Simulation summary

compound, space group, system, experimental value, functional, remark, volume [Å^3/atom]
Ag2FeCuP2O8, No. 81, under uniaxial strain of +3% in the [001] direction, -, hybrid DFT (HSE06), doubtful: it relaxed to a cell whose proportions differ from the given one's by over 8%, 14.3
Zr5Ru4Co, P4/mmm, at 3 GPa, -, PET-MAD-S 1.6 (machine-learned potential), -, 16.8
Rb2HfClBr5, No. 107, -, -, DFT (r2SCAN), -, 33.5
SrScAg2Ga2, No. 164, -, -, optB88-vdW, -, 22.4
ZrAuGa, No. 187, -, -, AM05, doubtful: it relaxed to a cell whose proportions differ from the given one's by over 8%, 17.8
Y8Te3, No. 12, -, -, PET-OMAD-S (machine-learned potential), -, 28.7
carbon diselenide, No. 205, -, -, rVV10, -, 18.3
Ga4As3P, No. 215, -, -, PET-OMAD-S (machine-learned potential), -, 22.0
Na2LaScTe4, No. 10, -, -, PET-OMat-S (machine-learned potential), -, 32.4
La5Nb2O12, C2/m, +0.75% uniaxial strain along [100], -, MACE-MPA-0 (machine-learned potential), -, 15.8
TiTaGe, No. 139, -, -, SevenNet-0 (machine-learned potential), -, 17.2
simple cubic silicon, -, "biaxial ε∥ = +0.75%, (001) plane", "unstrained Si (Fd-3m): volume = 20.02 Å³/atom (298 K, diffraction)", DFT-PBEsol, "doubtful: the k-mesh, or the interpolation on it, may be too coarse", 16.2
NaLiSnTeO6, No. 146, -, -, DFT-PBEsol, -, 12.4
CuCNS, P63mc, -3% uniaxial strain along [11-20], unstrained CuCNS (Pbca): volume = 16.53 Å³/atom (diffraction), hybrid DFT (HSE06), -, 17.7
Sc2Si4O11, No. 2, under uniaxial strain of +1.6% in the [100] direction, -, SevenNet-l3i5+D3(BJ) (machine-learned potential), -, 14.7
CoAgSn2, No. 164, -, -, PET-OMat-S (machine-learned potential), -, 20.3